First-principles data

Ag2SnBr6 (Fm-3m) / PET-OMat-S+D3(BJ) (machine-learned potential) / average volume per atom: 29.3 Å^3/atom
Hf₂TiS₆ (C2/m, #12), biaxially strained by -2% in the (001) plane / DFT (LDA) / average volume per atom: 18.9 Å^3/atom
NiAs-type CrTe, uniaxial strain ε = +1% along [112̄0] / DFT (PBEsol) / average volume per atom: 21.0 Å^3/atom [observed: unstrained CrTe (P63/mmc): volume = 21.31 Å³/atom (diffraction)]
Pd (I4/mmm, #139) / DFT (PBE) / average volume per atom: 15.6 Å^3/atom [observed: Pd (Fm-3m): volume = 14.71 Å³/atom (diffraction)]
WC-type HfS / MACE-MPA-0 (machine-learned potential) / average volume per atom: 17.2 Å^3/atom
KHgCl₃ (Pm3̄m, #221) / RPBE / average volume per atom: 32.0 Å^3/atom
Ag3Cu3Sn2 (Amm2), -0.8% biaxial strain in the (001) plane / PET-OMat-S (machine-learned potential) / average volume per atom: 17.1 Å^3/atom
WMoN₂ (P3m1, #156), at 2 gigapascals / revPBE / average volume per atom: 10.3 Å^3/atom